Simulation summary

Task: estimate the TPSS result for cubic aluminium phosphide.
Answer: computed minimum direct band gap 3.577 eV
In the lab, it shows a smallest direct gap of 3.62 eV (experimental value from Madelung's handbook).

Task: estimate the HSE06+D3(BJ) result for Zr3S2Se4 (space group P-3m1, trigonal).
Answer: computed minimum direct band gap 1.362 eV

Task: estimate the HSE result for Ti2Ge5C7 (space group R3m) (+2.4% biaxial strain in the (0001) plane).
Answer: computed minimum direct band gap 2.471 eV

Q: What does HSE give for barium metatantalate (space group P-31m, trigonal) ((11-20) in-plane biaxial strain of -1.5%)?
A: The computed minimum direct band gap is 6.078 eV.
In the lab, unstrained BaTa2O6 (tetragonal, P4/mbm) shows a band gap of 3.8 eV.

Task: estimate the HSEsol result for Cu4SnGeS6 (space group Cm, monoclinic) ((100) in-plane biaxial strain of +2%).
Answer: computed minimum direct band gap 0.481 eV

Task: estimate the B3LYP result for gallium monochloride (space group C2/m, monoclinic) (+1.2% shear deformation between [100] and [010]).
Answer: computed minimum direct band gap 1.712 eV

Q: What does HISS+SOC give for Mg2Hg2ZnS5 (space group R3m, rhombohedral)?
A: The computed minimum direct band gap is 1.929 eV and the hole conductivity effective mass (directional harmonic mean) is 0.451 m_e.

Q: What does HSEsol+SOC give for InAl4BP6 (space group P3m1, trigonal) (cell parameters taken from InAl4BAs6)?
A: The computed minimum direct band gap is 0.790 eV.